First-principles data

| crystal | symmetry | case | functional | remark | longitudinal speed of sound in a polycrystal [km/s] | transverse speed of sound in a polycrystal [km/s] | elastic Debye temperature [K] | measured |
|---|---|---|---|---|---|---|---|---|
| wolfram | - | - | EAM (force field) | - | 5.193 | 2.869 | 378.9 | longitudinal speed of sound 5.41 km/s (bulk (plate) velocity, drawn), transverse speed of sound 2.89 km/s (ultrasonic), Debye temperature 405 K (calorimetric, from specific heat at very low temperatures) |
| ordered In0.4Ga0.4Al0.2P | C2 | C2 ordering | PET-OMat-S+D3(BJ) (machine-learned potential) | - | 5.570 | 3.086 | 364.1 | - |
| beta-mercury(II) sulfide | - | - | LDA | - | 3.367 | 1.432 | 165.2 | HgS (cinnabar, P3121): longitudinal speed of sound 2.4 km/s, transverse speed of sound 1.27 km/s; HgS (phase not stated): Debye temperature 152 K (calorimetric, extrapolated to 0 K) |
| half-Heusler RuVSb | F-43m | - | PET-OMat-S+D3(BJ) (machine-learned potential) | - | 5.066 | 2.253 | 289.9 | - |
| cubic dimagnesium stannide | - | in the Mg2Pb lattice | MACE-MPA-0 (machine-learned potential) | - | 4.001 | 2.278 | 249.6 | unstrained Mg2Sn (Fm-3m): Debye temperature 240 K |
| B2 AlIr | - | - | r2SCAN | - | 5.443 | 2.857 | 400.3 | - |
| Pt3P2Se2 | I213 | - | MACE-MPA-0 (machine-learned potential) | - | 3.420 | 1.473 | 174.4 | - |
| copper | - | - | MEAM (force field) | - | 4.855 | 2.399 | 352.2 | longitudinal speed of sound 4.86 km/s (298 K, isotropic average from elastic moduli), transverse speed of sound 2.325 km/s (polycrystal, 295 K), Debye temperature 310 K (fcc, X-ray diffraction) |
| NbGe | Fm-3m | - | PET-MAD-S 1.6 (machine-learned potential) | - | 4.785 | 2.244 | 287.0 | - |
| rocksalt chromium(III) nitride | - | - | MACE-MPA-0 (machine-learned potential) | not the ground state | 5.553 | 2.434 | 398.5 | - |
| NaCl-type stannous sulfide | - | - | PBEsol | doubtful | 4.516 | 2.438 | 282.3 | SnS (Pnma): longitudinal speed of sound 3715 m/s (ultrasonic pulse echo), transverse speed of sound 1701 m/s, or 1.701 km/s (ultrasonic pulse echo); SnS (orthorhombic layer, Pnma): Debye temperature 300 K (calorimetric, three-dimensional Debye fit over narrow temperature range) |
| Tl3Lu | Pm-3m | - | MACE-MPA-0 (machine-learned potential) | - | 2.438 | 1.165 | 130.9 | - |
| iridium monosilicide | P213 | - | PBE | - | 5.182 | 2.513 | 352.6 | - |
| 4H-carborundum | P63mc | - | PBE | - | 12.06 | 7.659 | 1145 | longitudinal speed of sound 13.5 km/s (4H), Debye temperature 1300 K (4H, 300 K); SiC (phase not stated): transverse speed of sound 7.6 km/s (ceramic, 1.8% porosity) |
| calcium disilicide | P4332 | - | PBE | - | 6.029 | 2.853 | 343.0 | - |
| NiAg3 | Pm-3m | - | EAM (force field) | - | 4.155 | 2.019 | 268.9 | - |
| Ga3Mg | Pm-3m | in the LuGa3 lattice | MACE-MPA-0 (machine-learned potential) | - | 3.452 | 1.450 | 184.2 | - |
| Ru2TaTi | Fm-3m | - | PET-OMAD-S (machine-learned potential) | - | 5.261 | 2.522 | 343.5 | - |
| ordered GaP0.5As0.25Sb0.25 | Pm | - | r2SCAN | - | 5.264 | 3.107 | 360.9 | - |
| RuNaBa2O6 | Fm-3m | - | SevenNet-0 (machine-learned potential) | - | 4.686 | 2.501 | 340.3 | - |
| CsCl-type ZnEr | - | - | PET-OMat-S (machine-learned potential) | not the ground state | 3.441 | 1.936 | 228.6 | - |
| cubic perovskite calcium zirconium trioxide | - | - | MACE-MPA-0+D3(BJ) (machine-learned potential) | - | 8.117 | 4.406 | 604.6 | - |
| AuCu3-type In3Y | - | - | MACE-MPA-0 (machine-learned potential) | - | 3.682 | 2.110 | 238.3 | - |
| cubic strontium titanium oxide | Pm-3m | - | PET-MAD-S 1.6 (machine-learned potential) | - | 8.017 | 4.738 | 684.1 | longitudinal speed of sound 8.03 km/s (perovskite, isotropic aggregate), transverse speed of sound 4.77 km/s (perovskite, isotropic aggregate), Debye temperature 515 K (from heat capacity below 9 K, on a single crystal) |
| Cr3Si-type trimolybdenum silicide | - | - | PW91 | - | 6.897 | 3.787 | 510.6 | Debye temperature 450 K |
| LiMg2Pt | Fm-3m | - | PET-OMAD-S (machine-learned potential) | - | 4.268 | 2.312 | 304.3 | - |
| rocksalt lanthanum monophosphide | - | - | AM05 | - | 5.104 | 2.954 | 326.3 | - |
| L12 Ni3Cu | - | - | SevenNet-0 (machine-learned potential) | - | 5.426 | 2.638 | 396.9 | - |
| Ru2NbTi | Fm-3m | - | PET-MAD-S 1.6 (machine-learned potential) | - | 5.566 | 3.090 | 412.2 | - |
| TiWCu4 | F-43m | - | EAM (force field) | - | 4.883 | 2.554 | 359.6 | - |
| Ag7Li | Fm-3m | - | GFN1-xTB (tight binding) | - | 3.791 | 1.595 | 203.3 | - |
| B1 indium mononitride | - | - | optB88-vdW | - | 5.920 | 3.441 | 480.4 | InN (P63mc): Debye temperature 660 K (298 K) |